Computed values

Q: What does DFT (r2SCAN) give for ordered Mg0.5Cd0.5Se (space group P-4m2) (+1.5% biaxial strain in the (100) plane)?
A: The volume is 28 Å³/atom.

Q: What does DFT (PBEsol) give for CdAl4P4Te (space group R3m) (+1% uniaxial strain along [11-20])?
A: The volume is 23 Å³/atom.

Task: estimate the PET-OMAD-S (machine-learned potential) result for Mo2IrRu5Al4 (space group I4/mmm).
Answer: volume 14 Å³/atom

Task: estimate the DFT-LDA result for GaIn4P2As3 (space group Imm2) (+3% biaxial strain in the (001) plane).
Answer: volume 26 Å³/atom

Task: estimate the MACE-MPA-0 (machine-learned potential) result for K3RbCu2Sb2 (space group Pm).
Answer: volume 34 Å³/atom

Q: What does hybrid DFT (HSE06) give for hcp Fe (space group P63/mmc)?
A: The volume is 10 Å³/atom.
Experimentally, Fe (Im-3m) has a volume of 11.76 Å³/atom (298 K, diffraction).

Task: estimate the PET-OMAD-S (machine-learned potential) result for NbV2Zn3 (space group C2/m).
Answer: volume 14 Å³/atom

Q: What does DFT (r2SCAN) give for Ba4AsSe2I (space group P2/m)?
A: The volume is 39 Å³/atom.